## iron cobalt aluminum oxide (Fe2Co2Al2O9) in Pbam
PBE+U results
E_f: -2.0 eV per atom

## C15 HfV2, -2% biaxial strain parallel to (001)
DFT (PBEsol) results
atomic volume: 16 Å3/atom
expt.: unstrained HfV2 (Fd-3m): volume = 16.54 Å³/atom (diffraction)

## W2Si in I4/mcm, on the lattice of Ta2Si
DFT (PBEsol) results
DOS within ~0.2 eV of E_F: 0.658 states/eV per atom

## silver copper gallium selenide (AgCuGa2Se4) in I-4, at p = 3 GPa
DFT (PBEsol) results
volumetric change: -3.992 %

## MnP-type PdSi
DFT (PBE) results
DOS within ~0.4 eV of E_F: 0.280 states/eV per atom

## magnesium copper oxide (MgCu4O5) in R-3m
DFT (PBEsol) results
DOS within ~0.2 eV of E_F: 0.731 states/eV per atom
largest local spin magnetic moment μ_spin: 0.000 μB

## bismuth iron oxide (BiFeO3) in R3m
DFT (PBE) results
a-axis length: 5.667 Å
lattice parameter c: 7.173 Å
ρ_calc: 7.813 g/cc
mean nearest-neighbour distance: 1.982 Å
expt.: BiFeO3 (R3c): density = 8.4 g/cm³

## ZrSnSe4 in P-3m1, +2% biaxial strain in the (0001) plane, other dimensions held
PBE+D3(BJ) results
strain-induced change in total energy: 7.636 meV atom⁻¹
average in-plane normal stress (+ tensile, − compressive): 2.527 GPa

## NbNCl in Pmn21
DFT (PBEsol) results
E_f: -1.1 eV per atom

## magnesium scandium tantalum oxide (Mg2ScTaO6) in Pmm2
DFT (PBE) results
atomic volume: 14 Å3/atom

## zirconium titanium platinum silicide (Zr2TiPtSi4) in Pm, -3% biaxial strain parallel to (001)
LAK results
DOS within ~0.2 eV of E_F: 0.438 states/eV per atom

## LiBiO2 in R-3m
DFT (PBEsol) results
E_f: -1.3 eV per atom